Simulation summary

With HSE06 hybrid DFT, we obtain for trigonal ZnBaOTe (P3m1) a cell volume per atom of 25.8 Å^3/atom.
With r2SCAN meta-GGA, we obtain for TiMo2Al (P42/mmc) a cell volume per atom of 15.4 Å^3/atom.
With r2SCAN meta-GGA, we obtain for orthorhombic NbNSe (Pmmn) a mass per unit volume of 5.31 g/cc, an energy relative to competing phases of 24 meV per atom and a density of states at the Fermi level of 0.014 per eV per atom.
With r²SCAN+rVV10, we obtain for tetragonal ReAg₂I₂Cl₄ (I4/mmm) a formation energy per atom of -0.46 eV/atom.
With r²SCAN+U, we obtain for monoclinic Mn₂CO₆Se (P2₁/m) a largest atomic magnetic moment of 4.28 μB, a magnetization of 0.00 T and an energy of the lowest non-ferromagnetic order relative to the ferromagnetic state of -18 meV per magnetic atom.
With r²SCAN+D3, we obtain for rhombohedral LiI·6H₂O (R-3) a net magnetization of 0.00 μB/atom.
With DFT (PBE), we obtain for cubic Li₂AuGe (lithium gold germanide) (F-43m) a cell volume per atom of 15.2 Å^3/atom. Experiment gives Li2AuGe (F-43m) a volume of 14.68 Å³/atom (diffraction).
With DFT (PBE), we obtain for CaZn(CO3)2 (R-3) a formation energy per atom of -1.84 eV/atom.